Calculated properties

Calculations on SnGeSi2O8 (Cmmm) (+1.6% biaxial strain in the (001) plane) with optB88-vdW yield an electron effective mass of 0.28 m_e.
Calculations on KAg3Se2 (C2/m) (+3% biaxial strain in the (010) plane, other dimensions held) with r2SCAN yield a mean NN distance of 2.783 Å, a minimum distance from Ag to its nearest neighbors of 2.620 Å and a maximum distance from Ag to its first-shell neighbors of 3.245 Å.
Calculations on CoCuAl4 (P4/mmm) with PBEsol yield a density of states within about 0.2 eV of the Fermi energy of 0.503 states/eV per atom.
Calculations on trigonal lanthanum yttrium oxide (P3m1) (-0.5% (10-10) biaxial strain) with SevenNet-l3i5+D3(BJ) (machine-learned potential) yield a lowest Γ-point phonon frequency excluding acoustic modes (imaginary reported as negative) of 113.5 cm^-1.
Calculations on Lu2GaAlO6 (R3) with PBEsol yield an electron effective mass of 0.37 m_e.
Calculations on fluorite-type Sn2Pt (under biaxial strain of -2.4% in the (001) plane, other dimensions fixed) with PET-OMat-S (machine-learned potential) yield a lowest Γ-point phonon frequency excluding acoustic modes (imaginary reported as negative) of 128.1 cm^-1.
With SevenNet-l3i5 (machine-learned potential), we obtain for orthorhombic Ti3SrBa2O9 (Cmmm) (-2% (001) biaxial strain) a cell volume per atom of 12.5 Å³ per atom.
Calculations on hexagonal TiZr2C (P6_3/mmc) (-0.8% (0001) biaxial strain) with PBEsol yield a cell volume per atom of 16.7 Å³ per atom.
With PBEsol, we obtain for tetragonal TiZrBa2O6 (P4mm) (-3% (001) biaxial strain) a lattice constant a of 5.562 Å, a unit-cell parameter c of 4.295 Å, a crystallographic density D_x of 6.371 g/cm^3, a mean NN distance of 2.096 Å, a minimum distance from Zr to its nearest neighbors of 2.039 Å and a maximum distance from Zr to its first-shell neighbors of 2.225 Å.
With PBEsol, we obtain for β-PbO2 (P42/mnm) a lattice constant a of 4.999 Å, a unit-cell parameter c of 3.416 Å, a crystallographic density D_x of 9.307 g/cm^3 and a mean NN distance of 2.174 Å. Measurements on PbO2 (P42/mnm) find a = 4.946, c = 3.379 Å (rutile) and a density of 9.37 g/cm³ (tetragonal).
Calculations on monoclinic LuSbAs (C2) (uniaxially strained by -1.5% along [010]) with PBEsol yield a lattice constant a of 5.788 Å, a cell parameter along the b axis of 5.552 Å, a unit-cell parameter c of 17.06 Å, a crystallographic density D_x of 9.004 g/cm^3, a mean NN distance of 2.766 Å and a minimum distance from As to its nearest neighbors of 2.647 Å.
With PET-OMat-S (machine-learned potential), we obtain for hexagonal Cu5Ni4Co (P-6m2) (10 GPa) a cell volume per atom of 10.7 Å³ per atom.
With PBEsol, we obtain for tetragonal B2PN (P-4m2) a calculated minimum direct energy gap of 0.357 eV.
Calculations on Nb2O5 (Pbam) with PBEsol yield a cell volume per atom of 17.3 Å³ per atom. When Nb2O5 (C2/c) is measured, the volume is 11.91 Å³/atom (diffraction).
With MACE-MPA-0+D3(BJ) (machine-learned potential), we obtain for tetragonal Sn3ZnO4 (I4mm) an E_form of -1.39 eV/atom.
Calculations on tetragonal SnGeO4 (I4_1md) (+3% (001) biaxial strain) with revPBE+D3 yield a strain energy E_s of 14.96 meV atom⁻¹ and a mean in-plane normal stress in the tension-positive convention of 6.522 GPa.
With PBE0@PBE, we obtain for hexagonal LiO (P63/mmc) a calculated VBM–CBM gap of 5.21 eV. Experiment gives it an optical gap of 3.0 eV (powder, 295 K, UV/Vis diffuse reflectance).
Calculations on trigonal ZnCdS2 (P3m1) with PBE+D3 yield a calculated minimum direct energy gap of 1.329 eV.
Calculations on cubic lead hafnate (Pm-3m) with LDA yield a cell volume per atom of 13.6 Å³ per atom. Experiment gives PbHfO3 (Pbam) a volume of 14.12 Å³/atom (diffraction).
Calculations on cubic Ga2SbAs (F-43m) with PET-MAD-S 1.6 (machine-learned potential) yield a cell volume per atom of 25.9 Å³ per atom.
With WC, we obtain for tetragonal CuAl2 (P4/mmm) a density of states within about 0.2 eV of the Fermi energy of 0.288 states/eV per atom and a ⟨v_F⟩ of 10.85 10⁵ m/s.
Calculations on MgZnSe2 (P3m1) with PBEsol yield a static relative permittivity of 8.8.
Calculations on trigonal Ir3Ti3Ge2Si (P3) with r2SCAN yield a cell volume per atom of 15.0 Å³ per atom.
Calculations on orthorhombic MgGeN2 (Pna21) (-0.75% biaxial strain in the (001) plane) with PBEsol+D3 yield an electron effective mass of 0.24 m_e.
With PBE+D3(BJ), we obtain for zinc-blende boron phosphide (F-43m) a calculated VBM–CBM gap of 1.21 eV. Experimentally, it has a band gap of 2.0 eV (adamantine, 300 K).
With r2SCAN, we obtain for orthorhombic TaAu3S2Te2 (Cmm2) (-1.6% (010) biaxial strain) a maximum distance from Te to its first-shell neighbors of 2.748 Å and a lattice strain perpendicular to the (010) planes of 1.043 %.
With PBE, we obtain for tetragonal Cu2OSe (P-4m2) a single-crystal elastic constant C13 of 85.38 GPa, a single-crystal elastic constant C33 of 204.3 GPa and a single-crystal elastic constant C44 of 2.31 GPa.
With PBE, we obtain for tetragonal Sn4SeTe3 (P4/mmm) (under biaxial strain of -4.5% in the (001) plane, other dimensions fixed) a strain energy E_s of 57.07 meV atom⁻¹ and a mean in-plane normal stress in the tension-positive convention of -7.232 GPa.
With PBE, we obtain for monoclinic Nb5TaN6 (Cm) (+3% (001) biaxial strain) a density of states within about 0.4 eV of the Fermi energy of 0.215 states/eV per atom, a strain energy E_s of 35.05 meV atom⁻¹ and a mean in-plane normal stress in the tension-positive convention of 16.94 GPa.
Calculations on tetragonal NbHf3O8 (I-42m) (uniaxially strained by -1% along [001]) with MACE-MPA-0 (machine-learned potential) yield a cell volume per atom of 11.1 Å³ per atom.
Calculations on tetragonal Sn6Os4Gd (I-42m) with PBE+U yield an E_form of -0.06 eV/atom.
With r2SCAN, we obtain for hexagonal AlBN2 (P-6m2) a calculated VBM–CBM gap of 2.85 eV.